First-principles data

According to DFT-r2SCAN, SnHfPb2O6 in C2/m, #12 has a mean Pb-site bond distance (CN = 5) of 2.627 Å.
When LuS (Fm-3m) is measured, the volume is 19.21 Å³/atom (diffraction). According to PBE+D3, NaCl-type LuS has a cell volume per atom of 19 Å³/atom.
At the DFT-PBE level, TiN in Fm-3m, #225 (with the lattice vectors of HfN) shows a density of electronic states g(E) within roughly 0.2 eV on either side of the Fermi level of 0.546 states/eV per atom and an average v_F of 5.774 10⁵ m/s.
According to PBE+D3(BJ), VPtSe4 in P2/m has a lattice parameter a of 5.351 Å, a b-axis lattice constant of 3.571 Å, a length of lattice vector c of 6.292 Å, a ρ of 7.761 g/cc, a mean distance to the closest neighbouring atom of 2.506 Å and a β (conventional cell) of 90.25 degrees.
At the GFN1-xTB (tight binding) level, 3R graphite (C) (initial structure: R-3m, variant 2) shows a relative energy E_rel (reference: P63/mmc structure) of 0.37 meV/atom.
At the DFT (LDA) level, ScYSi2O7 in C2 (on the lattice of ScInSi2O7) shows a harmonic average of the effective mass of holes over crystal directions of 2.857 m_0.
According to Stillinger-Weber (force field), CdHg2Te3 in P3m1, #156 has a compression modulus of 42 GPa.
According to CHGNet 0.3.0 (machine-learned potential), Pt2Rh in P-3m1, #164 ((0001) biaxial strain, ε = +0.75%) has an elastic strain energy of 1.259 meV/atom and an average in-plane stress (tensile positive) of 1.825 GPa.
At the DFT-PBEsol level, TlIn2P3 in P3m1 (+1.5% uniaxial strain along [1-100]) shows a mean strain normal to the load axis of -0.430 %.
At the DFT-PBEsol level, CuSiSb2 in P4/mmm, #123 shows a ρ of 7.145 g/cc, a mean distance to the closest neighbouring atom of 2.917 Å, a lattice parameter a of 3.267 Å, a length of lattice vector c of 7.300 Å and a mean Cu-site bond distance (CN = 14) of 3.106 Å.
At the DFT-PBEsol level, Zn2MgO3 in C2/m, #12 (ordered C2/m structure with 44% unlike-atom pairs) shows a cell volume per atom of 10 Å³/atom.
According to GFN1-xTB (tight binding), ZB GaAs ((110) biaxial strain, ε = +2%) has a minimum optical phonon frequency ω_min at the Γ point (imaginary modes negative) of 195.9 cm-1.
Measurements on NbOCl3 (P42/mnm) at ambient pressure find a volume of 23.40 Å³/atom (diffraction). According to r2SCAN+D3(BJ), NbOCl3 in P42/mnm, #136 (pressure: 3 GPa) has a cell volume per atom of 20 Å³/atom.
According to LAK, HfBe12 in I4/mmm, #139 (remark: doubtful: it includes the strain energy of another functional's geometry) has a ΔE_f of -0.2 eV atom⁻¹.
According to optB88-vdW, ReTaW2S8 in P-6m2, #187 (under uniaxial strain of +2% in the [11-20] direction) has a density of electronic states g(E) within roughly 0.4 eV on either side of the Fermi level of 0.366 states/eV per atom and a maximum atom-resolved spin moment of 0.001 Bohr magnetons.
At the DFT-PBEsol level, TiTa2Co9 in P4/mmm (at 7.5 GPa) shows a cell volume per atom of 11 Å³/atom.
At the PET-MAD-S 1.6+D3(BJ) (machine-learned potential) level, Al2ScInN4 in I-4m2 shows a cell volume per atom of 10 Å³/atom.
According to DFT-PBE, TiMoRe2 in Fm-3m has a minimum optical phonon frequency ω_min at the Γ point (imaginary modes negative) of 174.4 cm-1.
At the DFT-PBE level, CuCoGeSi in Pm, #6 shows a density of electronic states g(E) within roughly 0.2 eV on either side of the Fermi level of 0.350 states/eV per atom.
According to DFT-PBEsol, YGdGe2 in Amm2, #38 has a distance from gadolinium to the furthest atom in its first coordination sphere of 3.197 Å.
According to SevenNet-0 (machine-learned potential), Co4GeSi3 in R3 (-1.5% biaxial strain in the (0001) plane) has an elastic strain energy of 5.064 meV/atom and an average in-plane stress (tensile positive) of -4.854 GPa.
According to DFT-PBE, ordered Ga0.5Al0.5As in P3m1, #156 ((0001) biaxial strain, ε_∥ = +1.5%, ε_⊥ = 0) has a CBM effective mass of 0.06 m_0.
When HfN (Fm-3m) is measured, the band gap is 0 eV (a metal, no gap). At the WC level, WC-type HfN shows a calculated energy band gap of 0.0 eV.
At the MEAM (force field) level, NiFeMn2 in P4/mmm, #123 (remark: without LO-TO splitting) shows a highest-frequency Γ mode without LO–TO splitting of 303 cm-1.